* InFeO3 (P63/mmc): DFT (LDA) density of states within about 0.4 eV of the Fermi level 0.545 states/eV per atom, spin polarisation near the Fermi level -74.49 %, largest spin moment on one atom 2.199 μB
* D019 MgCd3, Pb incorporated on the Cd sublattice (Pb_Cd), 1/18 substitution: DFT-PBE (remark: doubtful) density of states within about 0.4 eV of the Fermi level 0.324 states/eV per atom
* GaAl3O6 (11-20) surface (R-3), thickness t = 9.8 Å: DFT (LDA) calculated smallest direct gap 3.378 eV; vs experiment: GaAl3O6 (alloy, R-3c): band gap = 7.88 eV (film, XPS energy-loss onset)
* willemite-II Si3N4 (I-43d), neutral Si vacancy, 28-atom cell: HSE03 calculated widest gap near the Fermi level 3.103 eV, calculated gap between filled and empty levels 1.175 eV, net spin moment of the cell 4 μB, largest spin moment on one atom 0.522 μB; vs experiment: undoped Si3N4 (cubic spinel, Fd-3m): band gap = 4.8 eV (powder, soft X-ray absorption and emission spectroscopy)
* Ga5P2As3 (R3m), Si substituting for As (site 2 of 3), 1 in 12: DFT-PBE (remark: doubtful: the moment doesn't fit the electron count, so bands are partly filled on this k-mesh) net spin moment of the cell 0.526 μB, largest spin moment on one atom 0.050 μB
* Ti5CN4 (C2/m), neutral Ti vacancy (next to 1 C and 5 N), 30-atom cell, from the pure elements: DFT-r2SCAN defect formation energy 3.87 eV
* L12 CeAl3 (111) surface, thickness t = 5.0 Å: DFT-r2SCAN work function 3.22 eV
* ZrHfTi2O8 (C222): MACE-MPA-0 (machine-learned potential) energy of mixing from ZrTi3O8 and ZrHf3O8 in the C222 structure 12.97 meV/atom
* antifluorite Ir2P (111) surface, thickness t = 12.9 Å: PET-OMat-S (machine-learned potential) surface energy 1.92 J/m2
* InSb (P3m1), Zn incorporated on the In sublattice (Zn_In), 1/18 substitution: DFT-PBE calculated gap between filled and empty levels 0.000 eV
* trigonal Te (0001) surface, thickness t = 11.9 Å: DFT (LDA) surface energy 0.39 J/m2
* WS2, sheet: HSE06@PBE ionization energy 5.94 eV
* MnFeAl2Sn2 (001) surface (P-4m2), thickness t = 12.0 Å: DFT-PBE net moment 0.32 μB/atom
* Be (P63/mmc), (11-20) surface, 13.6 Å film: DFT-r2SCAN density of states within about 0.2 eV of the Fermi level 0.078 states/eV per atom
* B20 NiSi (P213), (001) surface, 4.5 Å film: DFT-r2SCAN density of states within about 0.2 eV of the Fermi level 0.363 states/eV per atom
* SrZrAg2Ga2 (Imm2): DFT-PBE volume 22.2 Å³/atom
* Ti6BSn2 (P-62m), Al substituting for Sn, 1 in 6: DFT-PBE lattice constant a 7.155 Å, lattice constant c 3.407 Å, mean distance from the doped site to its 9 nearest neighbours 2.811 Å, change in volume per atom -1.250 %
* monoclinic InSe (C2/m), two-dimensional structure, 2-layer: PBE+D3(BJ) ionization energy 5.45 eV
* K2Pb3P (R-3m): DFT-PBE volume 32.4 Å³/atom
* Sc2Ge2Se3S2 (P-3m1): DFT-HSE06 calculated band gap 1.29 eV
* Cs3SbAsI9 (P3m1): DFT-PBE energy of formation -1.01 eV/atom
* SnGe2 (P-3m1): DFT-PBE lattice constant a 4.262 Å, lattice constant c 10.70 Å
* Ga2AlN3 (Imm2): HSE06@PBE calculated smallest direct gap 3.543 eV; vs experiment: Ga2AlN3 (alloy, P63mc): band gap = 4.09 eV (film, photoluminescence peak)
* TiSi (Cmmm), (010) surface, 6.2 Å film: MACE-MPA-0 (machine-learned potential) surface energy 1.18 J/m2
* Zn3SSe2 (11-20) surface (P3m1), thickness t = 8.0 Å: DFT (LDA) calculated smallest direct gap 2.130 eV
* Al2O3 (R3m): DFT-PBEsol lattice constant a 3.020 Å, lattice constant c 17.34 Å, density 3.708 g/cm³, mean distance to the nearest neighbour 1.870 Å, shortest distance between two atoms 1.744 Å; vs experiment: Al2O3 (trigonal, R-3c): density = 3.9 g/cm³
* GeSc2Se2Te2 (010) surface (Imm2), thickness t = 8.5 Å: DFT-r2SCAN (remark: doubtful: it includes the strain energy of another functional's geometry) surface energy 0.31 J/m2
* RbCuBr3 (010) surface (Pbcn), thickness t = 6.1 Å: DFT-PBEsol (remark: not the ground state; doubtful: the gap is so narrow that the bands may be crossed or inverted) calculated band gap 0.07 eV
* Ti3Nb2CN4 (Cm), Ta incorporated on the Nb sublattice (Ta_Nb) (next to 2 C and 4 N), Ta doping level: 16.7%: r2SCAN+SOC density of states within about 0.4 eV of the Fermi level 0.387 states/eV per atom
* Ge3Si2C (P3m1): DFT-r2SCAN lattice constant a 3.686 Å, lattice constant c 9.182 Å
* IrCu (11-20) surface (P-6m2), thickness t = 5.3 Å: PET-OMAD-S (machine-learned potential) surface energy 2.63 J/m2
* Ba2ZrPbO6 (I4/m): PBEsol0 (remark: doubtful: it includes the strain energy of another functional's geometry) energy of mixing from BaPbO3 and BaZrO3 in the I4/mcm structure -12.75 meV/atom